Nb5Pd4P4 (I4/m): calculated and measured properties

Volume. In the lab it is 14.86 Å³/atom (295 K, diffraction). Calculations give 14.89 Å³/atom with r2SCAN+rVV10, 15.02 Å³/atom with r²SCAN, 15.21 Å³/atom with GGA-PBE and 14.69 Å³/atom with GGA-PBEsol.